Within r2SCAN+rVV10, monoclinic AlSiNSeF2 [Cc] is found to have a volume of 14.7 Å³ per atom.

Within r²SCAN, orthorhombic Y3AlN4 [Cmc21] is found to have a volume of 13.9 Å³ per atom.

trigonal MoIrAl3 [P-3m1] was studied in r²SCAN, where its volume equals 15.3 Å³ per atom.

Within r2SCAN+rVV10, gamma-GaSe is found to have a volume of 24.5 Å³ per atom. Experiment gives GaSe (P63/mmc) a volume of 24.13 Å³/atom (diffraction).

monoclinic Mg2MoO5 [C2/m] was studied in r²SCAN, where its volume equals 14.0 Å³ per atom.

monoclinic MnFeF6 [C2/c] was studied in HSE06, where its volume equals 13.7 Å³ per atom.

Within r2SCAN+rVV10, monoclinic Sc2SiSe5 [C2/m] is found to have a volume of 25.1 Å³ per atom.

triclinic IrSe2 [P-1] (spin-paired calculation) was studied in r2SCAN+rVV10, where its volume equals 21.0 Å³ per atom. Measurements on IrSe2 (Pnma) find a volume of 19.35 Å³/atom (diffraction).

Within r²SCAN, rhombohedral CaSnN2 [R-3m] is found to have a volume of 13.1 Å³ per atom.

triclinic AlGe [P-1] was studied in r²SCAN, where its volume equals 19.7 Å³ per atom.

tetragonal La2Ge2VN5 [P-421m] was studied in r²SCAN, where its volume equals 16.2 Å³ per atom.

monoclinic SrGa2GeN4 [Cc] was studied in r²SCAN, where its volume equals 13.0 Å³ per atom.